Compound; Space group; System; expt.; Functional; Remark; Result
Sc2CoSb4; No. 115; -; -; GGA-PBE; -; formation enthalpy -0.52 eV/atom
low-pressure magnesium boronitride; -; -; volume 12.46 Å³/atom (diffraction); GGA-PBE; -; V/N 12.7 Å³/atom
Co2(AsO4)F; No. 141; -; -; r²SCAN+U+rVV10; -; V/N 12.2 Å³/atom
Ca2VO4; No. 142; -; -; r²SCAN+U; the magnetic order is undecided; net spin moment 0.00 Bohr magnetons per atom
K2PoI6; No. 84; -; -; r²SCAN+rVV10; -; net spin moment 0.00 Bohr magnetons per atom
CePtSn; No. 36; -; -; r²SCAN; -; calculated VBM–CBM gap 0.00 eV
ScCrO4; I41/a; -; -; r²SCAN; -; "D_calc 4.31 g/cm3; cohesive energy per atom 5.83 eV/atom; DOS at the Fermi level 0.09 per eV per atom"
Bi2CoHfO6; P21/c; -; -; r²SCAN; -; net spin moment 0.00 Bohr magnetons per atom
Th3Co2Si7; No. 65; -; -; r²SCAN; -; V/N 17.9 Å³/atom
PO2; No. 36; -; -; r²SCAN+rVV10; -; net spin moment 0.00 Bohr magnetons per atom
Ba2FeN3; No. 64; double counting: following, kelvin: 600; -; PBEsol+DMFT at 600 K; -; "magnetic-ion share of the DMFT DOS at the gap edge where that share is smaller (0 if gapless or if a wide band sets the gap) 0.0 %; mean persistent Fe moment (DMFT) 1.6 μB"
TiTeI; C2/m; -; -; HSE; -; "calculated minimum direct band gap 1.29 eV; D_calc 4.92 g/cm3"